Calculated properties

Pd1 Sn3 Sr1 in I4mm by DFT-PBE -> mean atomic volume 27.0 Å3/atom; vs expt.: volume = 25.77 Å³/atom (diffraction)
Fe1 Mo1 O7 Sr3 in I4mm by r2SCAN+U -> mean atomic volume 13.5 Å3/atom
Br2 Gd1 La1 O2 in P4mm by r2SCAN+rVV10 -> mean atomic volume 20.6 Å3/atom
CsAlH2 in Cmcm by DFT-HSE06 -> mean atomic volume 24.0 Å3/atom
Li3P7 in R3m by DFT-r2SCAN -> mean atomic volume 20.9 Å3/atom
Co1 O2 in I4/m by DFT-r2SCAN -> mean atomic volume 10.3 Å3/atom; vs expt.: Co1 O2 (Cm): volume = 10.12 Å³/atom (diffraction)
In1 Mg2 O6 Ta1 in R3 by DFT-r2SCAN -> mean atomic volume 11.2 Å3/atom
Ag1 Cs2 Nb1 Se4 in Fddd by DFT-PBE -> mean atomic volume 37.1 Å3/atom; vs expt.: volume = 34.89 Å³/atom (diffraction)